First-principles data

r2SCAN+rVV10 gives OsAsP (P2/m) a V/N of 15.8 Å³ per atom.

DFT-r2SCAN predicts that post-perovskite CaRhO3 has a V/N of 11.1 Å³ per atom.

DFT-r2SCAN gives potassium lithium vanadium oxide (K2LiVO4) (C2/m) a V/N of 15.0 Å³ per atom. In the lab, it shows a volume of 15.24 Å³/atom (diffraction).

DFT-r2SCAN gives iron aluminum silicide (Fe5Al4Si) (C2/m) a V/N of 11.8 Å³ per atom.

DFT-r2SCAN predicts that the Mg-Al compound MgAl2 (Fd-3m) has a V/N of 18.4 Å³ per atom.

HSE06+D3 gives CuInTeS (I212121) a V/N of 24.6 Å³ per atom.

DFT-r2SCAN gives CsK(ClO4)2 (P21/m) a V/N of 17.5 Å³ per atom.

DFT-r2SCAN predicts that titanium vanadium nitride (Ti3VN4) (Pm-3m) has a V/N of 9.4 Å³ per atom.

r2SCAN+rVV10 gives the Pt-Ag compound PtAg (P-6m2) a V/N of 15.8 Å³ per atom.

r2SCAN+rVV10 predicts that the Hf-Bi compound Hf5Bi4 (P63/mcm) has a V/N of 23.1 Å³ per atom.

DFT-r2SCAN gives Ti3W13 (Amm2) a V/N of 15.8 Å³ per atom.

r2SCAN+rVV10 gives L10 CrPt (P4/mmm) a V/N of 14.1 Å³ per atom.

DFT-r2SCAN predicts that SrBiO3 (P21/c) has a V/N of 15.5 Å³ per atom. Experimentally, it has a volume of 15.38 Å³/atom (diffraction).

DFT-r2SCAN gives TiV3Zn2C2 (P3m1) a V/N of 12.2 Å³ per atom.

r2SCAN+U predicts that Mn7SiO12 (I41/acd) has a V/N of 10.5 Å³ per atom. In experiments on it, the volume is 10.38 Å³/atom (diffraction).

DFT-r2SCAN gives scandium lead carbide (Sc4Pb2C) (I4/mmm) a V/N of 21.6 Å³ per atom.

DFT-r2SCAN predicts that VMn2B4 (Immm) has a V/N of 8.2 Å³ per atom.

DFT-PBEsol predicts that Ti2GeN (P63/mmc) has a V/N of 12.5 Å³ per atom.

DFT-r2SCAN predicts that CaSiO3 (C2/c) has a V/N of 12.5 Å³ per atom. Experimentally, CaSiO3 (P-1) has a volume of 12.18 Å³/atom (diffraction).

DFT-r2SCAN gives CaAlSiO4F (C2/c) a V/N of 10.8 Å³ per atom. Experiment gives it a volume of 10.76 Å³/atom (diffraction).

DFT-r2SCAN gives copper indium gallium telluride (Cu2InGaTe4) (I-4) a V/N of 28.8 Å³ per atom.

r2SCAN+rVV10 predicts that AgCuHgSiS4 (I-4) has a V/N of 20.4 Å³ per atom.

DFT-r2SCAN predicts that BaGa2B2O7 (Cmcm) has a V/N of 12.4 Å³ per atom. When BaGa2B2O7 (Cmcm) is measured, the volume is 12.36 Å³/atom (diffraction).

rev-vdW-DF2 predicts that the Ho-Hg compound Ho2Hg (I4/mmm) has a V/N of 26.5 Å³ per atom.